DFT results

C4H12I6O4Ta2 in P-1, at the lattice parameters of C4H12Br6O4Ta2 by HSE06+D3 -> average nearest-neighbour interatomic distance 1.535 Å, average first-shell bond length around the I site 2.730 Å
TaCo2Al in Fm-3m by TM -> formation energy from the elements -0.51 eV per atom
HfCrCN in R3m by rSCAN (remark: not the ground state) -> near-Fermi-level density of states (DOS, window half-width ≈ 0.2 eV) 0.280 states/eV per atom, Fermi velocity averaged over the Fermi surface 4.019 10⁵ m/s, spin polarisation of the electronic states near the Fermi level 57.73 %, maximum local spin moment 2.656 μB
intermetallic Mo3Co4Ni5 in P4/mmm, -1.5% [110] uniaxial strain by r2SCAN meta-GGA -> average lateral strain 0.480 %
intermetallic Pu3Al in P4mm by HSE06 hybrid DFT -> magnetization M 0.00 μB per atom
C20H8S2 in P21/c, pressurized to 1.5 GPa by r2SCAN+D3(BJ) (remark: without LO-TO splitting) -> highest Γ-point phonon frequency 3217 cm-1
C2H6Se6 in P21/c, -1% uniaxial strain along [010] by r2SCAN+D3(BJ) -> cell volume per atom 18.5 Å^3/atom
ZrWS4 (zirconium tungsten sulfide) in P2/m by r2SCAN+D3(BJ) -> near-Fermi-level density of states (DOS, window half-width ≈ 0.2 eV) 0.545 states/eV per atom, polycrystalline shear modulus in the Voigt-Reuss-Hill approximation 33.47 GPa, E_Hill 80.75 GPa, ν_VRH 0.206
intermetallic LaNb2Al4 in I4/mmm by MACE-MPA-0 (machine-learned potential) -> lowest optical phonon frequency at Γ (imaginary shown as negative) 84.21 cm-1
LaAlTiO5 (lanthanum aluminum titanium oxide) in C2/c by HSE06 hybrid DFT -> minimum distance from La to its nearest neighbors 2.303 Å, maximum distance from La to its first-shell neighbors 2.607 Å
SbNO in I212121, -4.5% [001] uniaxial strain by r2SCANh -> computed band gap 2.37 eV
CaSrSSe in R3m by DFT-LDA -> stiffness matrix element C33 96.20 GPa, stiffness matrix element C44 47.83 GPa, ν_VRH 0.235, polycrystalline P-wave velocity 5.251 km/s, aggregate shear-wave velocity VS 3.092 km/s, Debye temperature from elastic constants 347.6 K
hexagonal WO3 in P6/mmm, +2.25% shear strain between [1-100] and [0001] by HSE06 hybrid DFT -> electron effective mass 0.28 m₀; vs measured: unstrained WO3 (P21/c): electron mass = 0.9 m_e (298 K, approximate value)
intermetallic Ta5Co in P4/mmm by r2SCAN meta-GGA -> density ρ 15.94 g/cm^3, average nearest-neighbour interatomic distance 2.771 Å, unit-cell parameter a 3.211 Å, c 9.737 Å, average Co-site bond length (8 nearest neighbors) 2.706 Å
AlO (aluminum monoxide) in Imm2, at the lattice parameters of GaO by CHGNet 0.3.0 (machine-learned potential) -> bulk elastic modulus 82 GPa
CoB (cobalt monoboride) in P63/mmc by DFT-LDA -> cell volume per atom 7.8 Å^3/atom; vs measured: CoB (Pnma): volume = 7.86 Å³/atom (diffraction)
OsO4 (osmium tetroxide) in I-42m by HSE06+D3 -> computed band gap 4.60 eV
Hf3Ge2 (hafnium germanide) in P4/mbm, pressurized to 2.5 GPa by r2SCAN meta-GGA -> change in cell volume -1.719 %
Zr3Nb2Se10 in C2/m by r2SCAN+D3(BJ) -> density ρ 5.777 g/cm^3, average nearest-neighbour interatomic distance 2.636 Å, unit-cell parameter a 13.89 Å, unit-cell edge length b 3.658 Å, c 14.13 Å, angle between the a and c axes of the conventional cell 90.98 degrees
Zr3TiSiGe in P-6m2 by MACE-MPA-0 (machine-learned potential) -> formation energy from the elements -0.54 eV per atom
Sr2MgNbO6 in C2/m by MACE-MPA-0 (machine-learned potential) (remark: without LO-TO splitting) -> highest Γ-point phonon frequency 697 cm-1
SnGe3Se3Te in Amm2, +1% biaxial strain parallel to (100) by HSE06 hybrid DFT -> onset of the high-absorption region (α ≥ 10/μm) 1.162 eV, power reflection coefficient at 589 nm 61.75 %, n(589 nm) 5.346, imaginary part of the refractive index at 589 nm 3.954, n(193 nm) 1.268, imaginary part of the refractive index at 193 nm 1.891
Li4SiGeS6 in P1 by MS2 (remark: doubtful) -> hole eff. mass (directional harmonic avg.) 2.209 m₀
intermetallic Pt2In3 in P-3m1 by AM05 -> formation energy from the elements -0.45 eV per atom